Simulation summary

crystal  symmetry  observed  functional  bulk modulus [GPa]
MgO  Fm-3m  bulk modulus 163.1 GPa (experimental value quoted from Sinogeikin and Bass)  DFT (PBE)  151
YI  P-3m1, #164  -  vdW-DF-cx  28
InAu3O2  Pmma, #51  -  SevenNet-0 (machine-learned potential)  86
Mg3HgO4  Cmmm, #65  -  PBE+D3(BJ)  145
TaTiV2O8  Cm, #8  -  MACE-MPA-0 (machine-learned potential)  149
Mg3SSe2  P3m1, #156  -  SevenNet-0 (machine-learned potential)  48
Rh  Fm-3m  bulk modulus 270.4 GPa (298 K, isothermal)  r2SCAN meta-GGA  283
bcc Na  -  bulk modulus 6.4 GPa (bcc)  DFT (PBEsol)  8